r2SCAN run on Sc2GaAl2 [P4/mbm, No. 127] finished: color coordinate L* = 79, CIE 1976 a* coordinate = 0.00, b* value = 0.00, CIE 1976 a,b chroma = 0.00
r2SCAN run on V12Au3Si [Pmmm, No. 47] finished: Drude plasma frequency = 1.58 eV, Fermi-surface rms average of vF = 1.10 ×10⁵ m/s, figure of merit ρ0λ = 23.8 ×10⁻¹⁶ Ω m², smallest principal plasma frequency = 1.15 eV, maximum Drude plasma frequency = 1.86 eV, electrical resistivity times electron mean free path (ρ·λ) for transport along the best axis = 17.3 ×10⁻¹⁶ Ω m²
r2SCAN+U+rVV10 run on Rb2FeCl4 [I4/mmm, No. 139] finished: antiferromagnetic transition temperature = 65 K, T_MFA = 163 K, ΘCW = -174 K, width of the magnon spectrum = 21 meV, maximum magnon velocity = 11 km s⁻¹
r2SCAN run on Li2PdO2 [Immm, No. 71] finished: electron effective mass along a = 0.59 m_e, electron effective mass along [001] = 0.87 m_e, electron m* (∥ b) = 4.9 m_e
r2SCAN run on La3Ir2Cu2Ge4 [Immm, No. 71] finished: DOS at EF with SOC = 0.55 per eV per atom
r2SCAN run on HfAuZn [P-6m2] finished: hafnium 5d density of states at the Fermi energy per eV per hafnium atom = 1.19, gold 5d density of states at the Fermi energy per eV per gold atom = 0.10, zinc 3d density of states at the Fermi energy per eV per zinc atom = 0.014
r2SCAN run on PrEr3S6 [P2_1/m, No. 11] finished: cell volume per atom = 23 Å3/atom
r2SCAN run on YGa2Sb [P4/mmm] finished: elastic stiffness constant C11 = 105 GPa, elastic stiffness constant C12 = 55.1 GPa, elastic stiffness constant C13 = 43.8 GPa, elastic stiffness constant C33 = 103 GPa, elastic stiffness constant C44 = 43.8 GPa, elastic stiffness constant C66 = 31.9 GPa
r2SCAN run on LaRh3SiB [Cmcm, No. 63] finished: N(EF) = 0.24 per eV per atom
r2SCAN run on Y3RhPd2InSn2 [Amm2] finished: reflectance at 450 nm = 47 %, reflectance at 550 nm = 47 %, reflectance at 633 nm = 47 %, reflectance at 650 nm = 47 %
r2SCAN run on Y3SnN2 [P6_3/mmc, No. 194] finished: E_f = -1.5 eV per atom
r2SCAN run on SrCaB5O9Cl·H2O [P1, No. 1] finished: cell volume per atom = 10 Å3/atom; vs experimental value: volume = 10.34 Å³/atom (diffraction)